{"formula": "(010)-oriented monoclinic Ga3InN2Sb2 surface", "sg": "Cm, No. 8", "case": "t_film = 3.8 Å", "xc": "PBEsol", "electron affinity [eV]": 3.27}
{"formula": "triclinic AlCdCl4", "sg": "P-1, No. 2", "xc": "HSE06+D3", "electron band mass [m_0]": 0.74}
{"formula": "GeRh2", "case": "(100) slab, thickness: approx. 11 Å", "xc": "HSEsol", "density of states N(E) averaged over approximately E_F ± 0.2 eV [states/eV per atom]": 0.490}
{"formula": "tetragonal CuMg3Sc4", "sg": "P4/mmm, No. 123", "xc": "HSE12", "density of states N(E) averaged over approximately E_F ± 0.4 eV [states/eV per atom]": 0.514}
{"formula": "TaNbW6", "sg": "Cmmm", "case": "neutral Nb vacancy, 32-atom cell, from the pure elements", "xc": "r2SCAN", "ΔE_f [eV]": 4.80}
{"formula": "Sn2HfF8", "case": "Pb substituting for Sn in a sheet, 1 in 8", "xc": "HSE06", "energy of substitution [eV]": -0.24}
{"formula": "tetragonal NbPdTi2", "sg": "P4/mmm, No. 123", "xc": "PBEsol", "density of states N(E) averaged over approximately E_F ± 0.2 eV [states/eV per atom]": 0.844, "mean Fermi velocity ⟨v_F⟩ [10⁵ m/s]": 3.669, "Voigt–Reuss–Hill shear modulus [GPa]": 54.58, "Hill-averaged Young's modulus [GPa]": 146.8, "c11 [GPa]": 209.8, "c12 [GPa]": 155.0}
{"formula": "cubic HfO6RaSnSr", "sg": "F-43m, No. 216", "case": "In_Hf, site fraction 1/4", "xc": "r2SCAN", "a-axis length [Å]": 8.308, "average of the 6 shortest interatomic distances from the doping site [Å]": 2.133, "relative change in mean atomic volume [%]": 0.939}
{"formula": "monoclinic Se3TeZr2", "sg": "Cc, No. 9", "xc": "rev-vdW-DF2", "avg. distance from Zr to its 6 NNs [Å]": 2.750}
{"formula": "hexagonal SrTe", "sg": "P6_3/mmc, No. 194", "xc": "r2SCAN+SOC", "remark": "doubtful: it includes the strain energy of another functional's geometry", "ΔH_f [eV per atom]": -1.97}
{"formula": "PtPdNi2", "sg": "R-3m", "case": "(11-20) surface, 4.0 Å film", "xc": "r2SCAN", "calculated energy gap [eV]": 0.00}
{"formula": "(100)-oriented orthorhombic GeIr surface", "sg": "Pnma, No. 62", "case": "t_film = 13.9 Å", "observed": "bulk GeIr (Pnma): band gap = 0 eV (a metal, no gap)", "xc": "HISS+SOC", "calculated energy gap [eV]": 0.00}
{"formula": "spinel MgS4Sc2", "xc": "PBEsol", "orientationally averaged electronic relative permittivity ε_r,∞": 6.609, "mean long-wavelength refractive index": 2.571, "birefringence Δn (n_e − n_o)": 0.000}
{"formula": "L12 Pt3Ag", "sg": "Pm-3m", "case": "Mo substituting for Pt, 1 in 24", "xc": "r2SCAN-L", "remark": "doubtful: it includes the strain energy of another functional's geometry", "energy of substitution [eV]": -0.16}
{"formula": "wolframite-type MgWO4", "sg": "P2/c", "case": "Br substituting for O (next to 1 W), 1 in 16", "observed": "undoped MgWO4 (P2/c): band gap = 4.95 eV (77 K, excitation threshold of thermally stimulated luminescence)", "xc": "r2SCAN", "calculated widest DOS gap near the Fermi level E_F [eV]": 2.341, "calculated energy gap between occupied and unoccupied states [eV]": 0.892}
{"formula": "trigonal F6PdZn2", "sg": "P-31m, No. 162", "case": "H_i^{0}, 27-atom host supercell, chemical potentials taken from the elemental phases", "xc": "PBEsol", "remark": "doubtful: a missing or small moment may come from starting with too little spin, or none", "ΔE_f [eV]": -0.45}
{"formula": "orthorhombic Cl3IPdRb2", "sg": "Amm2, No. 38", "xc": "rVV10", "electron band mass [m_0]": 0.85}
{"formula": "Ga3PAs2", "sg": "Cc", "case": "(010) surface, 17.8 Å film", "xc": "TASK", "IP [eV]": 5.26}
{"formula": "trigonal CdPb2S3", "sg": "P-3m1, No. 164", "case": "V_Cd^{0}, 24-atom supercell", "xc": "HSE06", "calculated widest DOS gap near the Fermi level E_F [eV]": 0.863, "calculated energy gap between occupied and unoccupied states [eV]": 0.000}
{"formula": "Ti4CoCu3", "sg": "P4mm", "case": "Mo substituting for Ti (site 1 of 3), 1 in 16", "xc": "PBEsol", "density of states N(E) averaged over approximately E_F ± 0.4 eV [states/eV per atom]": 0.810}
{"formula": "cubic HfO8Sr6", "sg": "Fm-3m, No. 225", "xc": "PBEsol", "Voigt–Reuss–Hill shear modulus [GPa]": 58.78, "Hill-averaged Young's modulus [GPa]": 145.8, "c11 [GPa]": 176.7, "c12 [GPa]": 51.92}
{"formula": "tetragonal FeHfMg2Rh4", "sg": "P4/mmm, No. 123", "xc": "PBEsol", "volume [Å3/atom]": 14.7}
{"formula": "tetragonal Al2As3B", "sg": "I-4m2, No. 119", "case": "V_Al^{0}, 30-atom host supercell, chemical potentials taken from the elemental phases", "xc": "SevenNet-l3i5 (machine-learned potential)", "ΔE_f [eV]": 1.81}
{"formula": "NiAgCu12Ge2", "sg": "Imm2", "xc": "r2SCAN", "density of states N(E) averaged over approximately E_F ± 0.4 eV [states/eV per atom]": 0.322, "mixing enthalpy with respect to P-6m2 AgCu6Ge and P-6m2 NiCu6Ge [meV/atom]": 0.160}
{"formula": "tetragonal Nb4Ta3", "sg": "I4/mmm, No. 139", "case": "Mo_Ta (site 1 of 2), site fraction 1/15", "xc": "PBEsol", "energy of substitution [eV]": -0.25}
{"formula": "tetragonal Co3Rh", "sg": "P4/mmm, No. 123", "xc": "PBEsol", "remark": "without LO-TO splitting", "highest-frequency Γ mode without LO–TO splitting [cm-1]": 248}
{"formula": "trigonal FeS6Ti3", "sg": "P-31c, No. 163", "case": "V_Ti^{0} (site 2 of 2), 40-atom supercell", "xc": "r2SCAN+rVV10", "density of states N(E) averaged over approximately E_F ± 0.4 eV [states/eV per atom]": 0.439, "degree of spin polarisation around E_F [%]": -46.02, "net spin magnetic moment per cell [Bohr magnetons]": 15.81, "maximum spin magnetic moment on a single atom [Bohr magnetons]": 3.648}
{"formula": "Zr2MoCu", "sg": "Fm-3m", "xc": "r2SCAN", "a-axis length [Å]": 6.596}
{"formula": "tetragonal Ag4InSc5", "sg": "P4/mmm, No. 123", "case": "V_Ag^{0} (site 2 of 2), 40-atom supercell", "xc": "r2SCAN-L", "density of states N(E) averaged over approximately E_F ± 0.4 eV [states/eV per atom]": 0.979}
{"formula": "Al2In3Ti3", "case": "(10-10) slab, film thickness ~13 Å, plane indexed on the ordered lattice, Ga replacing the outermost Al atoms", "xc": "HSE06", "calculated energy gap [eV]": 0.00}
{"formula": "Y3Pt2Ni", "sg": "P4/mmm", "case": "(101) surface, 13.0 Å film", "xc": "r2SCAN", "surface energy per unit area [J/m^2]": 1.45}
{"formula": "orthorhombic FeSi2", "case": "W_Fe (site 2 of 2), site fraction 1/8", "xc": "r2SCAN", "energy of substitution [eV]": 1.89}